Calculated properties

We ran rev-vdW-DF2 on tetragonal diplatinum silicide in I4/mmm and found that its DOS near EF (about ±0.2 eV) is 0.252 states/eV per atom and its mean Fermi speed is 10.56 10⁵ m/s.
When rhombohedral cesium rubidium magnesium hydride CsRb2Mg3H9 in R3m is calculated with GGA-PBEsol, the hole conductivity effective mass (directional harmonic mean) is 0.946 m0, the VRH shear modulus G is 19.70 GPa, the isotropic Young's modulus in the Voigt–Reuss–Hill (VRH) scheme is 47.04 GPa, the frequency of the highest optical mode at Γ in the computed cell is 1314 1/cm, the mixing enthalpy with respect to R-3m CsMgH3 and R-3m RbMgH3 is 1.257 meV per atom and the polycrystalline Poisson's ratio ν (Hill average) is 0.194.
We ran HSE on ZnAl2SiP4 in I-42m (remark: without LO-TO splitting) and found that its highest-frequency Γ mode without LO–TO splitting is 488 1/cm.
In experiments on unstrained In2S3 (R-3c), the volume is 21.83 Å³/atom (diffraction). When In2S3 in C2/m (+1% biaxial strain in the (001) plane) is calculated with GGA-PBEsol, the volume is 23.1 Å³ per atom.
We ran GFN1-xTB (tight binding) on monoclinic InGaAl2P3Sb in Cm and found that its transverse sound velocity vt of the polycrystalline aggregate is 2.647 km s⁻¹ and its Debye temperature from elastic wave velocities is 308.6 K.
In the lab, SiO2 (P3121) shows a volume of 12.58 Å³/atom (diffraction). We ran r²SCAN+D4 on SiO2 in P6322 and found that its volume is 15.5 Å³ per atom.
We ran LDA on monoclinic magnesium strontium tungsten oxide Mg2SrWO6 in C2/m and found that its VRH shear modulus G is 54.06 GPa, its isotropic Young's modulus in the Voigt–Reuss–Hill (VRH) scheme is 142.9 GPa, its polycrystalline Poisson's ratio ν (Hill average) is 0.322, its aggregate compressional wave velocity VP is 6.217 km s⁻¹ and its transverse sound velocity vt of the polycrystalline aggregate is 3.189 km s⁻¹.
When TaRh3 in P63/mmc is calculated with LAK, the DOS near EF (about ±0.2 eV) is 0.643 states/eV per atom.
We ran HSE on body-centered cubic vanadium and found that its DOS near EF (about ±0.4 eV) is 1.308 states/eV per atom.
In experiments on TeO2 (α, P41212) at ambient pressure, the density is 6.02 g/cm³. We ran GGA-PBEsol on monoclinic tellurium dioxide in C2 (at 3 GPa) and found that its a-axis length is 6.895 angstrom, its length of lattice vector b is 4.554 angstrom, its unit-cell edge length c is 5.293 angstrom, its ρ is 6.394 g/cm³, its average nearest-neighbor distance is 1.945 angstrom and its longest O bond length in the first coordination shell is 2.001 angstrom.
We ran LAK on TaAl2 in Cmmm (remark: doubtful: it includes the strain energy of another functional's geometry) and found that its heat of formation is -0.27 eV/atom.
When monoclinic GaAl3N2P2 in Pm is calculated with GGA-PBEsol, the hole conductivity effective mass (directional harmonic mean) is 0.420 m0, the VRH shear modulus G is 65.50 GPa, the isotropic Young's modulus in the Voigt–Reuss–Hill (VRH) scheme is 167.7 GPa, the polycrystalline Poisson's ratio ν (Hill average) is 0.280 and the Vickers hardness (empirical model) is 9.890 GPa.
We ran WC on orthorhombic intermetallic NbZr3 in Pmm2 (keeping the HfZr3 lattice) and found that its calculated band-gap energy is 0.00 eV.
We ran PET-OMat-S (machine-learned potential) on orthorhombic MgPbAsP in I212121 and found that its K0 is 42 GPa.
We ran PET-OMat-S (machine-learned potential) on tetragonal intermetallic Ti5CuAl4 in P4/mmm and found that its K0 is 111 GPa.
When rhombohedral magnesium aluminum tin oxide MgAl2SnO6 in R3 ((0001)-plane biaxial strain: +1.5%, cell clamped out of plane) is calculated with GGA-PBEsol, the ΔE vs. the undeformed cell is 6.839 meV per atom and the average in-plane stress (tensile positive) is 7.241 GPa.
We ran r²SCAN on rhombohedral cadmium mercury zinc selenide Cd2Hg2ZnSe5 in R3m ((10-10)-plane biaxial strain: +1.2%) (remark: without LO-TO splitting) and found that its highest-frequency Γ mode without LO–TO splitting is 214 1/cm.
When rhombohedral cadmium zinc oxide CdZn4O5 in R3m is calculated with r²SCAN, the volume is 12.6 Å³ per atom.
When TiVN in P4/nmm is calculated with r²SCAN, the lowest zone-center optical phonon frequency (negative if imaginary) is 196.2 1/cm.
When PtCu3 in P63/mmc is calculated with r²SCAN, the K0 is 187 GPa.
When tetragonal yttrium scandium indium nitride YScIn2N4 in I-4m2 ((001)-plane biaxial strain: +4.5%) is calculated with SevenNet-l3i5 (machine-learned potential), the volume is 14.0 Å³ per atom.
We ran r²SCAN on rhombohedral cesium gallium sulfide CsGaS2 in R-3m and found that its calculated band-gap energy is 1.93 eV.
We ran HSE on CrB-type vanadium monoboride ((100)-plane biaxial strain: +2.4%, cell clamped out of plane) and found that its lowest zone-center optical phonon frequency (negative if imaginary) is 246.6 1/cm.
When monoclinic BaAs2P in C2/m is calculated with r²SCAN, the a-axis length is 11.88 angstrom, the length of lattice vector b is 7.993 angstrom, the unit-cell edge length c is 4.980 angstrom, the ρ is 4.860 g/cm³, the average nearest-neighbor distance is 2.536 angstrom and the β (conventional cell) is 113.1 °.